Calculated properties

Compound & Symmetry & System & experimental value & Theory & Result \\
\hline
CaPtAs2O8 & C2/m, #12 & (001) in-plane biaxial strain of +1% & - & r2SCAN meta-GGA & lowest optical phonon at the zone centre (negative if imaginary) 64.92 cm⁻¹; mean electronic relative permittivity 3.972; long-wavelength refractive index (mean over directions) 1.993 \\
AgF2 & P2_1/c, #14 & (001) in-plane biaxial strain of +0.5% & - & HSE06 hybrid DFT & lowest optical phonon at the zone centre (negative if imaginary) -388.1 cm⁻¹ \\
CdSc2Se4 & P-42m & on the lattice of CdGa2Se4 & - & GGA-PBEsol & lowest optical phonon at the zone centre (negative if imaginary) 31.36 cm⁻¹; mean electronic relative permittivity 7.617; long-wavelength refractive index (mean over directions) 2.760; birefringence (extraordinary less ordinary index) -0.009 \\
NbWAu8 & Cmmm & - & - & GGA-PBEsol & lowest optical phonon at the zone centre (negative if imaginary) 47.90 cm⁻¹ \\
Na3HCl2 & P-3m1, #164 & - & - & PET-MAD-S 1.6+D3(BJ) (machine-learned potential) & lowest optical phonon at the zone centre (negative if imaginary) 89.05 cm⁻¹ \\
Mg3AuAg2 & P4/mmm & - & - & HSE06 hybrid DFT & lowest optical phonon at the zone centre (negative if imaginary) 65.83 cm⁻¹ \\
NiCu2Al4 & I4/mmm & - & - & GGA-PBEsol & lowest optical phonon at the zone centre (negative if imaginary) 69.50 cm⁻¹; resistivity from phonons at 300 K (in the basal plane) 6.686 μΩ cm; resistivity from phonons at 300 K (along c) 6.152 μΩ cm; electron-phonon coupling constant λ 0.250; electrons' mean free path at 300 K 19.74 nm \\
rock-salt InN & Fm-3m, #225 & under uniaxial strain of -1.5% in the [110] direction & - & SevenNet-l3i5 (machine-learned potential) & lowest optical phonon at the zone centre (negative if imaginary) 235.8 cm⁻¹ \\
GaAlNSb & P-4m2, #115 & - & - & PET-OMat-S (machine-learned potential) & lowest optical phonon at the zone centre (negative if imaginary) -41.70 cm⁻¹ \\
BSi2Sb & I-42d, #122 & - & - & GGA-PBEsol & lowest optical phonon at the zone centre (negative if imaginary) 104.1 cm⁻¹ \\
Ag2Ga2STe3 & P3m1 & on the lattice of In2Ga2STe3 & - & r2SCAN+D3(BJ) & lowest optical phonon at the zone centre (negative if imaginary) -44.22 cm⁻¹ \\
ordered In0.25Ga0.75N & P3m1, #156 & - & In0.25Ga0.75N (alloy, P63mc): thermal conductivity 2.8 W/(m K) (film, 608 nm, 295 K, time-domain thermoreflectance) & r2SCAN meta-GGA & lowest optical phonon at the zone centre (negative if imaginary) 78.65 cm⁻¹; mean lattice thermal conductivity at 300 K 85.44 W/(m K); lattice thermal conductivity across the c axis at 300 K 99.53 W/(m K); mean lattice thermal conductivity at 300 K with a single isotope of each element 96.29 W/(m K) \\